Simulation summary

Calculations on a freestanding sheet of Bi₂SbAsSeTe₅ [Pm, monoclinic] (number of layers: 1) with PBE+D4 (remark: doubtful) yield an electron affinity of 4.48 eV. Calculations on the (010) surface of Ca2SnGe [Amm2] (4.6 Å film) with r2SCAN yield an electron affinity of 2.67 eV. Calculations on SiSn(010) [Cm, monoclinic] (film thickness: 8.4 Å, termination: H) with AM05 yield an electron affinity of 3.37 eV. Calculations on a (11-20) surface slab of InN (ca. 7 Å thick, outermost indium exchanged for scandium) with PBEsol yield an electron affinity of 2.41 eV. With PBE, we obtain for chalcopyrite CuInSe₂(110) [I-42d, tetragonal] (6.2 Å thick) an electron affinity of 4.34 eV. When CuInSe2 (I-42d) is measured, the electron affinity is 4.58 eV. Calculations on rhombohedral perovskite CsGeBr₃(11-20) (4.0 Å thick) with PBE+D3 yield an electron affinity of 2.79 eV. Calculations on Cd₄HgTe₅(11-20) [R3m, rhombohedral] (4.6 Å thick) with PW91 yield an electron affinity of 3.11 eV. With PBEsol, we obtain for the (101) surface of InTe [I4/mcm] (5.4 Å film) an electron affinity of 4.12 eV. With PBEsol, we obtain for GaAl₂P₃(11-20) [P3m1, trigonal] (3.8 Å thick) an electron affinity of 3.70 eV. With HSE06@PBE, we obtain for Ge₄Si(100) [C2/m, monoclinic] (film thickness: 17.2 Å, termination: H) an electron affinity of 3.48 eV. Calculations on NaLiAl₂Se₄(110) [C222₁, orthorhombic] (13.2 Å thick) with PBE+D3(BJ) yield an electron affinity of 3.02 eV. Calculations on InAlN₂(110) [I-42d, tetragonal] (9.9 Å thick) with r2SCAN yield an electron affinity of 3.98 eV. Calculations on chalcopyrite CuAlS₂(110) (5.7 Å thick) with PBE+D3 yield an electron affinity of 4.56 eV. With PBEsol, we obtain for SnSi₂Ge₃(100) [I-4m2, tetragonal] (film thickness: 4.0 Å, termination: H) an electron affinity of 3.28 eV. With PBEsol, we obtain for LiLa₂TaO₆(010) [P2₁/c, monoclinic] (5.8 Å thick) an electron affinity of 1.83 eV. Calculations on Mg₂CdZnO₄(010) [Amm2, orthorhombic] (16.0 Å thick) with PBE+D3 yield an electron affinity of 4.63 eV. Calculations on B₃NP₂(100) [Imm2, orthorhombic] (6.0 Å thick) with r2SCAN yield an electron affinity of 4.52 eV. With HSE06@PBE, we obtain for a freestanding sheet of alpha-GeSe [Pnma, orthorhombic] (N = 4 layers) an electron affinity of 3.48 eV. In experiments on GeSe (Pnma), the electron affinity is 4.27 eV (ionisation energy less the band gap). With revPBE, we obtain for the (110) surface of CuTlSe2 [I-42d] (6.2 Å film) an electron affinity of 4.55 eV. Calculations on CaZnF₄(001) [I4₁/a, tetragonal] (11.2 Å thick) with LDA yield an electron affinity of 4.02 eV. With PBEsol, we obtain for In₅PAs₄(100) [I-4, tetragonal] (4.8 Å thick) an electron affinity of 4.34 eV. With HSE06+D3(BJ), we obtain for CdHgSSe(11-20) [R3m, rhombohedral] (8.6 Å thick) an electron affinity of 4.31 eV. Calculations on alpha-cristobalite SiO₂(001) (10.3 Å thick) with HSE06@PBE yield an electron affinity of 3.57 eV. As measured, SiO2 (phase not stated) has an electron affinity of 0.9 eV. Calculations on wurtzite ZnO(10-10) (8.4 Å thick) with HSE06@PBE yield an electron affinity of 4.66 eV. Measurements on it find an electron affinity of 4.6 eV ((10-10) face). Calculations on a freestanding sheet of beta-GaS [P6₃/mmc, hexagonal] (number of layers: 1) with r2SCAN+rVV10 yield an electron affinity of 3.73 eV. Calculations on anatase-type ZrO₂(001) [I4₁/amd, tetragonal] (5.3 Å thick) with optB88-vdW yield an electron affinity of 2.45 eV. In experiments on ZrO2 (phase not stated), the electron affinity is 2.5 eV. Calculations on wolframite NiWO₄(001) (9.8 Å thick) with HSE06 yield an electron affinity of 4.63 eV. With PBE+D3(BJ), we obtain for a freestanding sheet of SnSSe [P3m1, trigonal] (N = 2 layers) an electron affinity of 5.11 eV. Calculations on Al₂PAs(110) [Pmn2₁, orthorhombic] (13.6 Å thick) with PBEsol yield an electron affinity of 4.00 eV. Calculations on K₂Pb₂PSb(11-20) [P3m1, trigonal] (6.7 Å thick) with HSE06@PBE yield an electron affinity of 2.92 eV. Calculations on a freestanding sheet of Mo₃SSe₃Te₂ [Cm, monoclinic] (N = 2 layers) with PBE+D3(BJ) (remark: doubtful) yield an electron affinity of 3.98 eV. Calculations on a freestanding sheet of In₅GaTe₂Se₄ with HSE06@PBE yield an electron affinity of 3.97 eV.